Calculated properties

PET-OMat-S+D3(BJ) (machine-learned potential) gives ordered Sc₀.₅In₀.₅N (No. 166) an elastic stiffness coefficient c44 of 86.08 GPa.
MACE-MPA-0 (machine-learned potential) predicts that KFeSSe (Cc) (remark: not the ground state) has a minimum optical phonon frequency ω_min at the Γ point (imaginary modes negative) of 45.62 cm-1.
DFT-LDA gives ordered MoS₀.₅Te₁.₅ (No. 156) a calculated band gap of 0.22 eV.
GGA-PBEsol gives Ge₅Si (No. 156) (-1% (0001) biaxial strain) a minimum optical phonon frequency ω_min at the Γ point (imaginary modes negative) of 54.66 cm-1.
GGA-PBE predicts that Dy₃Tb₅FeAl₃ (No. 186) has an a-axis lattice constant of 10.24 Å and a c of 6.821 Å.
GGA-PBE predicts that ordered Hf₀.₂₅Zr₀.₇₅N (No. 221) has an electronic DOS in a window of about ±0.2 eV centered on the Fermi energy of 0.328 states/eV per atom.
GGA-PBEsol gives vacancy-ordered double perovskite Cs2TeCl6 (Fm-3m) (+1% biaxial strain in the (001) plane) (remark: doubtful) a hole effective mass mh* harmonically averaged over directions of 2.461 m_0.
When Cu (Fm-3m) is measured, the shear modulus is 46 GPa (fcc), the Young's modulus is 125 GPa (annealed), the C11 is 168.3 GPa (single crystal, 298 K) and the C12 is 121.4 GPa (cubic, single crystal, 298 K). DFT-LDA predicts that fcc Cu has an electronic DOS in a window of about ±0.2 eV centered on the Fermi energy of 0.292 states/eV per atom, a Fermi velocity averaged over the Fermi surface of 10.97 10⁵ m/s, a shear modulus (VRH average) of 70.46 GPa, a Hill-averaged Young's modulus of 189.2 GPa, an elastic stiffness coefficient c11 of 248.0 GPa and an elastic stiffness coefficient c12 of 176.3 GPa.
PET-MAD-S 1.6 (machine-learned potential) predicts that PbSi6C7 (R3m) (-0.5% biaxial strain in the (0001) plane) has a cell volume per atom of 11.3 Å³ per atom.
r2SCAN meta-GGA gives Sc3GaAl2N6 (Cm) an electron band mass of 0.29 m_0.
In the lab, unstrained GeTe (Fm-3m) shows a volume of 27.16 Å³/atom (diffraction). GGA-PBEsol predicts that alpha-GeTe (R3m) (-1.6% biaxial strain in the (11-20) plane) has a cell volume per atom of 25.6 Å³ per atom.
GGA-PBE gives GaAl2N2P (P21) a shortest P–X distance (X in the first shell) of 2.333 Å and a largest P–ligand distance in the first coordination shell of 2.363 Å.
GGA-PBEsol predicts that Co2PtPd5 (P4/mmm) has a calculated band gap of 0.00 eV.
PET-OMAD-S (machine-learned potential) gives IrCuAl2 (Cmme) a cell volume per atom of 13.2 Å³ per atom.
PET-OMat-S (machine-learned potential) predicts that PtNi₃Ge₂Si₂ (No. 6) (-3% [001] uniaxial strain) has a cell volume per atom of 13.7 Å³ per atom.
Measurements on MnS2 (pyrite, Pa-3) find an ordered moment of 5 μB (for Mn). HSE06 hybrid DFT predicts that MnS₂ (No. 205) (opposite spins on successive (001) layers) has a largest single-site spin moment (m_max) of 1.169 Bohr magnetons.